Computed values

tetragonal Nb6IrPd (space group I4/mmm)
functional: r²SCAN
density of states within about 0.2 eV of the Fermi level: 0.992 states/eV per atom

Cu2Zn3O5 (space group R3m)
functional: r²SCAN
remark: without LO-TO splitting
top optical phonon: 518 cm-1

Sc2AlN3 (space group P-3m1), +2.4% biaxial strain in the (0001) plane
functional: r²SCAN
strain normal to the (0001) plane: -0.881 %

rhombohedral NaLiTlSb (space group R3m)
functional: WC
remark: doubtful: it relaxed to a cell whose proportions differ from the given one's by over 8%
energy of formation: -0.3 eV/atom

CdAt3 (space group C2)
functional: LDA
energy of formation: -0.5 eV/atom

Li2HfBr6 (space group P-31m)
functional: rVV10
bulk modulus: 18 GPa

rhombohedral ordered GaTe0.5Se0.5 (space group R3m)
functional: HSE03
theoretical smallest direct gap: 1.195 eV
experiment: GaTe0.5Se0.5 (alloy, monoclinic, C2/m): band gap = 1.8 eV (nanostructure, photoluminescence)

hexagonal TiAl3 (space group P63/mmc)
functional: rSCAN
volume: 16 Å³/atom

hexagonal PtB3 (space group P-6m2)
functional: HSE
volume: 9 Å³/atom

rhombohedral Sr2Al3Ge (space group R-3m)
functional: rSCAN
remark: doubtful: it includes the strain energy of another functional's geometry
energy of formation: -0.4 eV/atom

trigonal Pd2AuSn2 (space group P3m1), under 3 GPa pressure
functional: r²SCAN
lowest optical phonon at the zone centre (negative if imaginary): 51.59 cm⁻¹

tetragonal Ti4CuAg (space group P4/mmm)
functional: AM05
density of states within about 0.2 eV of the Fermi level: 0.653 states/eV per atom

tetragonal PoAlGaS4 (space group I-4)
functional: r²SCAN+D4
lowest optical phonon at the zone centre (negative if imaginary): 99.43 cm⁻¹
mean electronic relative permittivity: 6.441
long-wavelength refractive index (mean over directions): 2.538
birefringence (extraordinary less ordinary index): -0.404

orthorhombic BeCdSeTe (space group Pmm2), uniaxial [001] strain of +1%
functional: rMS-RPBEl
energy relative to the unstrained cell: 0.362 meV/atom
uniaxial stress, positive in tension: 0.542 GPa

rhombohedral Cd2Pb2SnS5 (space group R3m)
functional: GGA-PBEsol
remark: doubtful
mean electron mass: 0.19 m_e

triclinic In4S2Te3Se (space group P1), (010) biaxial strain, ε = +2%
functional: DD-RSH-CAM
theoretical band gap: 2.2 eV

monoclinic Sn3Ge3S3TeSe2 (space group Cm)
functional: GGA-PBEsol
shear modulus (Hill average): 27.27 GPa
Young's modulus (Hill average): 68.22 GPa
highest zone-centre vibration of the computed cell: 203.7 cm⁻¹
energy of mixing from SnGeSTe and SnGeSSe in the R3m structure: 4.672 meV/atom
Poisson's ratio (Hill average): 0.251
longitudinal speed of sound in a polycrystal: 3.827 km/s

A15 Mo3Ir, [111] axis strained by +2%, remaining dimensions unchanged
functional: r²SCAN
mean distance to the nearest neighbour: 2.571 Å
shortest distance from Ir to its first shell of neighbours: 2.784 Å
longest distance from Ir to its first shell of neighbours: 2.807 Å

Li2NbSbO6 (space group R-3)
functional: r²SCAN
lowest optical phonon at the zone centre (negative if imaginary): 118.5 cm⁻¹

AgHg2AlSe4 (space group I-42m)
functional: r²SCAN
mean electron mass: 0.06 m_e

monoclinic CaAl2O4 (space group P21/m), (001) biaxial strain, ε = +1.6%
functional: r²SCAN+rVV10
theoretical band gap: 5.8 eV

GaAs, uniaxial [001] strain of +4.5%
functional: BLYP
energy relative to the unstrained cell: 10.83 meV/atom
uniaxial stress, positive in tension: 3.150 GPa

Cs2GeP2 (space group Ibam), -2.4% biaxial strain in the (100) plane
functional: PBEsol+D3
theoretical smallest direct gap: 1.499 eV

MoCo5 (space group Cmmm)
functional: GGA-PBEsol
volume: 11 Å³/atom